ZnGaAg2Sr (Imm2, orthorhombic) by rev-vdW-DF2 => density of states within about 0.2 eV of the Fermi level 0.481 states/eV per atom
Pt2Ti (Immm, orthorhombic) by PBEsol => density of states within about 0.2 eV of the Fermi level 0.642 states/eV per atom, mean Fermi velocity 4.345 10⁵ m/s, shear modulus (Hill average) 93.63 GPa, Young's modulus (Hill average) 249.0 GPa, Poisson's ratio (Hill average) 0.330, longitudinal speed of sound in a polycrystal 4.769 km/s
OsHfP (P-62m, hexagonal) by BLYP => density of states within about 0.2 eV of the Fermi level 0.584 states/eV per atom
Al2IrV (P4/mmm, tetragonal) by SCAN => density of states within about 0.2 eV of the Fermi level 0.677 states/eV per atom, mean Fermi velocity 4.004 10⁵ m/s
AlPtZr (P63/mmc, hexagonal) by WC => density of states within about 0.2 eV of the Fermi level 0.618 states/eV per atom
ZnNbHf2 (P4/mmm, tetragonal) by MS-B86bl => density of states within about 0.2 eV of the Fermi level 1.082 states/eV per atom, mean Fermi velocity 3.534 10⁵ m/s
AlGa2Ni2 (P-3m1, trigonal), -1% biaxial strain in the (0001) plane by optB86b-vdW => density of states within about 0.2 eV of the Fermi level 0.267 states/eV per atom, energy relative to the unstrained cell 2.848 meV/atom, mean in-plane stress, positive in tension -3.110 GPa
Hf2CSn MAX phase (P63/mmc), +2.25% shear strain between [1-100] and [0001] by OFR2 => density of states within about 0.2 eV of the Fermi level 0.377 states/eV per atom
MgSrBa (Imma, orthorhombic) by r2SCAN => density of states within about 0.2 eV of the Fermi level 1.297 states/eV per atom, Drude plasma energy (mean over directions) 2.509 eV, resistivity times mean free path, ρλ (mean over directions) 25.19 10⁻¹⁶ Ω m²
Pd3Co (P4/mmm, tetragonal), +1% biaxial strain in the (001) plane by PBEsol => density of states within about 0.2 eV of the Fermi level 1.046 states/eV per atom, mean Fermi velocity 3.423 10⁵ m/s, spin polarisation near the Fermi level -56.58 %, largest spin moment on one atom 2.083 μB, mean in-plane stress, positive in tension 1.982 GPa; vs measured: unstrained Pd3Co (alloy, Fm-3m): ordered moment = 2 μB (for Co, neutron diffuse scattering)
Ti6N (Cmmm, orthorhombic) by revTPSS => density of states within about 0.2 eV of the Fermi level 0.735 states/eV per atom
GaMo4C2As (P-6m2, hexagonal), on the lattice of V4GaC2As by r2SCAN => density of states within about 0.2 eV of the Fermi level 0.522 states/eV per atom
InAl8 (I4/mmm, tetragonal) by PBEsol+D3(BJ) (remark: doubtful) => density of states within about 0.2 eV of the Fermi level 0.385 states/eV per atom
ScY3Mg2 (P4/mmm, tetragonal), +3% uniaxial strain along [100] by optB88-vdW => density of states within about 0.2 eV of the Fermi level 1.613 states/eV per atom
NiPd2IrGe2 (P-4m2, tetragonal) by PBEsol => density of states within about 0.2 eV of the Fermi level 0.386 states/eV per atom, shear modulus (Hill average) 49.90 GPa, Young's modulus (Hill average) 137.8 GPa, elastic constant C11 231.5 GPa, elastic constant C12 168.2 GPa, elastic constant C13 156.5 GPa
W2TiSiC4 (P3m1), -1% biaxial strain in the (0001) plane by r2SCAN => density of states within about 0.2 eV of the Fermi level 0.455 states/eV per atom, energy relative to the unstrained cell 2.555 meV/atom, mean in-plane stress, positive in tension -3.448 GPa